According to DFT-r2SCAN, InPtSc2 [P4/mmm] has a volume per atom of 20.2 Å3/atom.

According to r²SCAN+rVV10, ordered Sr0.5Ca0.5S [P4/mmm] has a volume per atom of 25.1 Å3/atom.

At the DFT-r2SCAN level, AsGa3S3 [Cm] shows a volume per atom of 22.6 Å3/atom.

According to DFT-r2SCAN, TiV5 [C2/m] has a volume per atom of 14.4 Å3/atom.

At the DFT-r2SCAN level, Ge2MgSr [Pnma] shows a volume per atom of 24.0 Å3/atom.

At the DFT-r2SCAN level, CaTe2O5 [Pbcn] shows a volume per atom of 17.5 Å3/atom. As measured, CaTe2O5 (P21/c) has a volume of 16.87 Å³/atom (293 K, diffraction).

According to DFT-r2SCAN, Na3PdIn2O6 [C2/m] has a volume per atom of 12.0 Å3/atom.

According to DFT-r2SCAN, full-Heusler Co2GaZr [Fm-3m] has a volume per atom of 13.9 Å3/atom.